Simulation summary

[r2SCAN meta-GGA] Ti5In2C3 (space group #166): volume = 14.0 Å³ per atom
[r2SCAN+rVV10] Y3Bi2Se (space group #164): volume = 28.5 Å³ per atom
[r2SCAN+rVV10] In2BiAs (space group #122): volume = 32.6 Å³ per atom
[r2SCANh] Cu2CoB2O6 (space group P21/c): volume = 9.8 Å³ per atom; vs measured: volume 9.90 Å³/atom (diffraction)
[r2SCAN+U+rVV10] CdNi2O4 (space group #141): volume = 10.9 Å³ per atom
[DFT (PBEsol)] α-PdBi2: volume = 24.8 Å³ per atom; vs measured: volume 24.95 Å³/atom (diffraction)
[r2SCAN meta-GGA] Fe2ReAl (space group #123): volume = 12.9 Å³ per atom
[r2SCAN meta-GGA] La2TlIn (space group #123): volume = 31.2 Å³ per atom
[r2SCAN+rVV10] NiCrTe4 (space group #10): volume = 24.6 Å³ per atom
[r2SCAN meta-GGA] Ni21Sb2P6 (space group #225): volume = 11.5 Å³ per atom
[r2SCAN+D4] Nb2Se2S (space group #11): volume = 19.6 Å³ per atom
[r2SCAN meta-GGA] V3SiC (space group Cmcm): volume = 11.4 Å³ per atom
[r2SCANh] pyrochlore Gd2Mo2O7: volume = 12.6 Å³ per atom
[r2SCAN meta-GGA] Ce3Te4 (space group #220): volume = 32.4 Å³ per atom
[HSE06 hybrid DFT] ZnAl2GeN4 (space group #121): volume = 10.8 Å³ per atom
[revTPSS] Ti4CuAg (space group #123): volume = 15.8 Å³ per atom
[r2SCAN+rVV10] monoclinic GaTe (space group #12): volume = 30.4 Å³ per atom; vs measured: volume 29.94 Å³/atom (diffraction)
[r2SCANh] KBa16Cu15O24 (space group #8): volume = 21.1 Å³ per atom
[HSEsol] Ag16Be8Si8Te31S (space group #1): volume = 26.8 Å³ per atom
[r2SCAN meta-GGA] ZnIn2GeN4 (space group #121): volume = 13.4 Å³ per atom
[r2SCAN meta-GGA] NiFeGaO4 (space group #74): volume = 10.2 Å³ per atom
[HSE06 hybrid DFT] Ag2BeSnS4 (space group #82): volume = 21.3 Å³ per atom
[r2SCAN meta-GGA] AgIn2AsS2 (space group #119): volume = 25.9 Å³ per atom
[r2SCANh] Ag8Rh7SbS16 (space group #8): volume = 19.8 Å³ per atom